Task: estimate the r2SCAN result for AgCuIn in Cm (+1% biaxial strain in the (001) plane).
Answer: mean density of states in a window of roughly ±0.4 eV centred on EF 0.226 states/eV per atom, strain energy 0.800 meV per atom and half-trace of the in-plane stress tensor (compression negative) 0.677 GPa

Task: estimate the PET-OMAD-S (machine-learned potential) result for tetragonal NaKHgTe2 in P-4m2 (remark: without LO-TO splitting).
Answer: highest-frequency Γ mode without LO–TO splitting 160 1/cm

Q: What does LDA give for Ti2AlC MAX phase in P63/mmc (P = 12 GPa)?
A: The mean density of states in a window of roughly ±0.2 eV centred on EF is 0.336 states/eV per atom.

Task: estimate the PBEsol result for monoclinic In2GaAl3P6 in Cm (+2% strain along [010], no Poisson relaxation).
Answer: mean nearest-neighbor separation 2.399 angstrom, shortest Ga–X distance (X in the first shell) 2.344 angstrom and longest Ga–neighbour distance in the first coordination sphere 2.421 angstrom

When Si0.5Ge0.5 (diamond-type random alloy, Fd-3m) is measured, the highest zone-centre phonon is 490 cm⁻¹ (film, 300 K, Raman scattering).
Q: What does PBE give for orthorhombic SiGe in Imm2 (remark: without LO-TO splitting)?
A: The highest-frequency Γ mode without LO–TO splitting is 466 1/cm.

Task: estimate the PBEsol result for rhombohedral Ca2F3Cl in R3m (P = 2 GPa).
Answer: electron effective mass 0.56 mₑ

Task: estimate the PBE result for tetragonal Y2CoAl8 in P4/mmm (P = 10 GPa).
Answer: V/N 16.4 Å³ per atom

Experiment gives unstrained TiO2 (anatase, I41/amd) a hole mass of 0.8 m_e (298 K).
Task: estimate the LDA result for TiO2 in Fm-3m (on the lattice of ZrO2).
Answer: directionally averaged hole effective mass (harmonic mean) 0.563 mₑ